First-principles data

M-type terbium tantalate by HSE12 → largest spin moment on one atom 5.925 μB [expt.: ordered moment 7.5 μB (monoclinic fergusonite (M), for Tb, 1.5 K, powder neutron diffraction)]
chromium thiophosphate in C2/m by rev-vdW-DF2 → largest spin moment on one atom 2.773 μB [expt.: ordered moment 2.8 μB (for Cr, 3 K, neutron powder diffraction)]
BaIrGeO6 in P312 by hybrid DFT (HSE06) (remark: not the ground state) → largest spin moment on one atom 1.368 μB
RbMgMnCl6(100) in C2, 9.8 Å thick film by HSEsol → largest spin moment on one atom 3.843 μB
CsMnVCl6 in P312, (11-20) surface, 9.5 Å film by DFT (PBEsol) → largest spin moment on one atom 4.430 μB
Ba2ScFeO6 in Fm-3m by r2SCAN+rVV10 (remark: not the ground state) → largest spin moment on one atom 2.424 μB
KSe in P-62m, neutral K vacancy (site 1 of 2), 36-atom cell by DD-r2SCANH → largest spin moment on one atom 0.111 μB
BaCaCuBiO5 in P4mm by SCAN+rVV10 → largest spin moment on one atom 0.008 μB
KMoPO5Cl in P4/nmm, selenium-on-phosphorus substitution, 1 of 4 replaced by HISS (remark: doubtful: the result may have an error that comes from the set-up or the analysis) → largest spin moment on one atom 0.504 μB
Na2AuCoO4 in Amm2, (010) surface, 9.0 Å film by r2SCAN+rVV10 (remark: not the ground state) → largest spin moment on one atom 1.627 μB
RbCrSe2(11-20) in P-3m1, 5.7 Å thick film by HSEsol (remark: doubtful: the run may have ended in a false, metastable or unconverged electronic or spin state) → largest spin moment on one atom 3.451 μB
PrBi2O4I in P4/mmm by HISS → largest spin moment on one atom 1.924 μB
VPtSe3Te in Pm, isolated sheet, 1-layer-thick film by HSE06+D3(BJ) → largest spin moment on one atom 1.341 μB
SnMoO4 in I41md by hybrid DFT (HSE06) (remark: not the ground state) → largest spin moment on one atom 1.306 μB
ScNiAlO4 in Imma by DFT (PBEsol) (remark: not the ground state) → largest spin moment on one atom 1.550 μB
Ti3InN in R-3m, S substituting for N, 1 in 7 by r2SCAN+rVV10 → largest spin moment on one atom 0.396 μB
dysprosium niobate in C2/c by DFT (r2SCAN) → largest spin moment on one atom 4.926 μB
Ba2TbSbO6 in Fm-3m by DFT (r2SCAN) → largest spin moment on one atom 5.801 μB
Al4TiGeO10 in Amm2, silicon-on-aluminum substitution (site 2 of 2), doped with 25% silicon by r2SCAN+rVV10 → largest spin moment on one atom 0.718 μB
Al6PAs5 in P-4m2, neutral vacancy on the arsenic sublattice (site 1 of 3), supercell size: 48 atoms by DFT (LDA) → largest spin moment on one atom 0.042 μB
InAl4P2As3 in I-4m2, Cd substituting for In, 1 in 5 by MS0 → largest spin moment on one atom 0.063 μB
TiO2-II in Pbcn, Re substituting for Ti, 1 in 8 by hybrid DFT (HSE06) (remark: doubtful) → largest spin moment on one atom 1.679 μB
Ni2Ge3O8(100) in C2/m, 14.1 Å thick film by hybrid DFT (HSE06) → largest spin moment on one atom 1.743 μB
Sr2FeNbO6 in P21/c, (010) surface, 11.1 Å film by hybrid DFT (HSE06) (remark: not the ground state) → largest spin moment on one atom 4.103 μB